crystal  symmetry  case  method  result  experiment
Li2Mn3VO8  R-3m  -  r2SCAN meta-GGA  calculated bandgap 0.00 eV  -
MgSc2SiO6  P-6m2  -  MACE-MPA-0+D3(BJ) (machine-learned potential)  second-order elastic constant C44 110.8 GPa; Poisson's ratio (Hill) 0.375; longitudinal sound speed in the polycrystalline material 8.019 km s⁻¹; polycrystalline shear wave velocity 3.590 km s⁻¹; θD from the mean sound velocity 547.5 K  -
C2SiTi  P63mc, no. 186  -  WC  orientationally averaged effective hole mass (harmonic average) 0.591 m_e  -
LaYGa2O6  P4/mmm  -  revPBE  me* 0.55 m_e  -
HfO8SiZr2  Cmm2, no. 35  -  PBE+U  lowest optical-branch frequency at the BZ center (negative for an imaginary mode) -33.90 cm⁻¹  -
ordered Al0.75In0.25P  P-43m, no. 215  -0.5% biaxial strain in the (001) plane  DFT (PBEsol)  me* 0.47 m_e  -
FeCoPtNi  P2/m  -  DFT (PBE)  E_form -0.09 eV atom⁻¹  -
h-BN  -  +0.8% uniaxial strain along [11-20]  rev-vdW-DF2  unit-cell parameter c 6.550 Å; crystallographic density Dx 2.292 g/cm3; average distance from each atom to its closest neighbor 1.449 Å; minimum first-shell distance around B 1.449 Å; longest B–X distance (X = first-shell neighbor) 1.456 Å; average lateral strain -0.068 %  unstrained BN (hexagonal, P63/mmc): density = 2.27 g/cm³ (theoretical density); unstrained BN (hexagonal, graphite-like, P63/mmc): a = 2.504, c = 6.674 Å
MnNPV  Cc, no. 9  +0.8% biaxial strain in the (001) plane  DFT (PBEsol)  strain energy Es 0.898 meV per atom; direction-averaged in-plane stress σip (positive for tension) 1.815 GPa  -
tetragonal CsO2  I4/mmm  at 4 GPa  r2SCAN meta-GGA  calculated bandgap 0.00 eV  -
GeTa  F-43m, no. 216  -  PET-OMAD-S (machine-learned potential)  atomic volume 24.1 A^3/atom  -
AgH2N  I-4, no. 82  at 2 GPa  optB88-vdW  density of states N(E) averaged over approximately EF ± 0.4 eV 0.038 states/eV per atom  -
As3Ca5H  P63/mcm, no. 193  -  DFT (PBE)  orientationally averaged effective hole mass (harmonic average) 0.193 m_e  -
PtSiZr  Pnma, no. 62  +0.75% biaxial strain in the (001) plane  PET-OMAD-S (machine-learned potential)  atomic volume 16.2 A^3/atom  unstrained PtSiZr (Pnma): volume = 16.17 Å³/atom (295 K, diffraction)
scheelite CaO4W  -  -3% biaxial strain in the (001) plane, other dimensions held  DFT (PBE)  calculated lowest direct band-gap energy E_dir 4.011 eV  -
Se2SnTe2Ti  P3m1, no. 156  -  rev-vdW-DF2  atomic volume 26.9 A^3/atom  -
CaCo2O6Sr3  Cm, no. 8  -  r2SCAN meta-GGA  calculated E_CBM − E_VBM over the mesh k-points only (may exceed the true Eg, taken as 0 if below 0.1 eV) 0.95 eV  -
LuOs2Si2  I4/mmm, no. 139  -  r2SCAN meta-GGA  density of states N(E) averaged over approximately EF ± 0.2 eV 0.553 states/eV per atom  -
C2N2NbW3  Pmm2, no. 25  -  DFT (PBEsol)  atomic volume 10.3 A^3/atom  -
ScCuCr2S4  P4/mmm  at 5 GPa  r2SCAN meta-GGA  a 4.400 Å; unit-cell parameter c 6.490 Å; crystallographic density Dx 4.503 g/cm3; average distance from each atom to its closest neighbor 2.290 Å; minimum first-shell distance around S 2.320 Å; longest S–X distance (X = first-shell neighbor) 2.320 Å  -
CuAu-ordered Ga0.5Al0.5N  P-4m2, no. 115  -1.5% biaxial strain in the (110) plane  DFT (PBEsol)  atomic volume 10.8 A^3/atom  -
BaKNbO6Ti  F-43m, no. 216  -  r2SCAN meta-GGA  crystallographic density Dx 5.371 g/cm3; average distance from each atom to its closest neighbor 2.161 Å; a 7.995 Å; mean distance between the potassium site and the 12 closest atoms 2.827 Å  -
LaNaO6Ti2  I-42m, no. 121  -1.2% biaxial strain in the (100) plane  DFT (PBE)  atomic volume 11.6 A^3/atom  -
NTi  -  +2.25% biaxial strain in the (001) plane  optB86b-vdW  lowest optical-branch frequency at the BZ center (negative for an imaginary mode) 456.9 cm⁻¹  -